Computed values

KHf3N4 (R-3m)
functional: r2SCAN+rVV10
shear modulus μ: 108 GPa
modulus of elasticity: 266 GPa

orthorhombic cesium metatitanate (Cmcm)
functional: r2SCAN+rVV10
shear modulus μ: 13 GPa
modulus of elasticity: 36 GPa

rhombohedral Sc2Ta3Hg2C4 (R-3m)
functional: r2SCAN
crystallographic density Dx: 11.53 g cm⁻³
ΔE vs. competing phases: 12 meV/atom
E_coh per atom: 6.43 eV/atom
density of states at the Fermi level: 0.50 per eV per atom

triclinic HfTeO5 (P-1)
functional: an optimally tuned hybrid with spin-orbit coupling
theoretical energy gap: 5.12 eV

cubic Hg3Te2Br2 (I2_13)
functional: r2SCAN+rVV10
magnetic moment: 0.00 μB/atom

Li2CaZr2N4 (R-3m)
functional: r2SCAN
heat of formation: -1.52 eV/atom

LaIn3Te6 (P4/ncc)
functional: r2SCAN+rVV10
shear modulus μ: 16 GPa
modulus of elasticity: 39 GPa

rhombohedral FrLuO2 (R-3m)
functional: r2SCAN+rVV10
magnetic moment: 0.00 μB/atom

triclinic CsBa2W2ReO12 (P-1)
functional: r2SCAN
magnetic moment: 0.00 μB/atom

triclinic Hg3Ga2Sn6I14Br2Cl8 (001) (P-1)
functional: HSE06, as a correction to r2SCAN
HSE06 ionisation potential (IP): 7.77 eV
electron affinity χ calculated with HSE06: 4.82 eV

orthorhombic Ba6Ge5N2 (Pmmn)
functional: HSE06
theoretical energy gap: 0.00 eV

MoZn4In7Sn4P16 (P-4)
functional: r2SCAN
cell volume per atom: 23.9 A^3/atom

TiP-type zirconium monophosphide (10-10)
functional: r2SCAN
workfunction: 4.05 eV

Al2BN3 (Cmc21)
functional: r2SCAN
shear modulus μ: 167 GPa
modulus of elasticity: 411 GPa

hexagonal Lu2Tc3Ge (P6_3/mmc)
functional: r2SCAN
heat of formation: -0.43 eV/atom

MnCo3Si4 (R3)
functional: r2SCAN
cell volume per atom: 10.8 A^3/atom

triclinic Y16CuGa15O48 (P-1)
functional: r2SCANh
heat of formation: -2.98 eV/atom

Na2La2Th5 (P-3m1)
functional: r2SCAN+rVV10, for its lowest face
surface formation energy per unit area: 0.30 J m⁻²
Φ: 2.76 eV

trigonal MnScReO7 (P-3)
functional: r2SCAN+U+rVV10
shear modulus μ: 41 GPa
modulus of elasticity: 103 GPa

orthorhombic NbIr (Pmma)
functional: r2SCAN
cell volume per atom: 15.9 A^3/atom
measured: NbIr (P4/mmm): volume 15.67 Å³/atom (diffraction)

orthorhombic LiLa2FeO6 (Pmna)
functional: r2SCAN+U
crystallographic density Dx: 6.30 g cm⁻³
ΔE vs. competing phases: 109 meV/atom
density of states at the Fermi level: 0.08 per eV per atom

monoclinic Li2Sc2W3TeO16 (P2)
functional: DD-r2SCANH with spin-orbit coupling
theoretical energy gap: 5.11 eV

tetragonal Sc4AsTe4 (001) (I4/m), slab: large
functional: r2SCAN
r²SCAN ΔE_ads(H): 0.37 eV
r²SCAN ΔE_ads(N): 0.11 eV
r²SCAN adsorption energy difference ΔE_H* − ΔE_N*: 0.27 eV

NaCu4Cd2Ga5 (P4/mbm)
functional: r2SCAN
heat of formation: -0.04 eV/atom

monoclinic Hf3Zr2N4 (C2/m)
functional: r2SCAN
heat of formation: -1.73 eV/atom

monoclinic Ta6Ga2Ge9As (110) (C2)
functional: r2SCAN
surface formation energy: 1.56 J m⁻²

Ag5CuV2O8 (P1), (12-1) surface
functional: r2SCAN
remark: may be polar
surface formation energy: 0.72 J m⁻²

trigonal Ga2Al4O9 (P-3c1)
functional: r2SCAN
theoretical direct band gap: 5.63 eV

alpha-titanium sesquioxide (01-12)
functional: PBEsol
workfunction: 3.08 eV
measured: Ti2O3 (R-3c): work function 3.9 eV (single crystal, (10-12) face, UHV cleaved)

orthorhombic Zn4PS2Br (Pmn2_1)
functional: HSE06
theoretical direct band gap: 2.75 eV
theoretical E_gap with SO coupling: 2.75 eV
crystallographic density Dx: 4.15 g cm⁻³
ΔE vs. competing phases: 16 meV/atom

tetragonal Ti5Se4 (I4/m)
functional: r2SCAN
remark: the magnetic order is undecided
max. atomic moment: 0.64 μ_B
saturation magnetisation μ_0M_s: 0.00 T
magnitude of the spin polarization at the Fermi level: 0.00 %
ferromagnetic stabilization energy relative to the lowest competing magnetic order: -4 meV per magnetic atom

orthorhombic Ta6AuC4Sb (Pmmn)
functional: r2SCAN
crystallographic density Dx: 14.66 g cm⁻³
E_coh per atom: 7.56 eV/atom
density of states at the Fermi level: 0.155 per eV per atom